First-principles data

| Formula | Symmetry | System | lab value | Functional | Remark | Formation energy per atom [eV/atom] |
|---|---|---|---|---|---|---|
| BaAg2SbAs | I4mm | 3 + 3 superlattice | - | r²SCAN | - | -0.57 |
| Ti$_{2}$Cu$_{3}$Ag$_{3}$ | Pmm2, #25 | (1,1) superlattice | - | PBEsol | - | 0.02 |
| TiHfCN | C2/m, #12 | - | - | r²SCAN | - | -1.52 |
| Zr$_{3}$Ru$_{2}$Ir | P4/mmm, #123 | - | - | optB88-vdW | doubtful: it includes the strain energy of another functional's geometry | -0.77 |
| CsScCdS$_{3}$ | Cmcm, #63 | - | - | TPSS | doubtful: it includes the strain energy of another functional's geometry | -1.37 |
| CdI2-type SiS$_{2}$ | - | - | SiS2 (Ibam): formation enthalpy -0.88 eV/atom (298 K, thermochemical tables) | PET-OMAD-S+D3(BJ) (machine-learned potential) | - | -0.82 |
| GaAlSeS | - | sheet | - | r²SCAN+D3(BJ) | - | -0.82 |
| Ca$_{2}$Ni$_{3}$CuSiGe | P3m1, #156 | (2,2) superlattice | - | WC | doubtful: it includes the strain energy of another functional's geometry | -0.47 |
| 4Hb-TaS$_{2}$ | P6$_{3}$/mmc, #194 | - | TaS2 (phase not stated): formation enthalpy -84.6 kcal/mol (298 K) | HSE06+D3(BJ) | - | -1.28 |
| Ba3STeSe | P2/c, #13 | (2+2) SL | - | HSE06 | - | -2.19 |
| HfInN$_{2}$ | P4/mmm, #123 | (3,3) superlattice | - | PET-OMat-S (machine-learned potential) | - | -0.74 |
| CaPtSi | P4/nmm, #129 | - | - | HSE06 | doubtful: it includes the strain energy of another functional's geometry | -0.83 |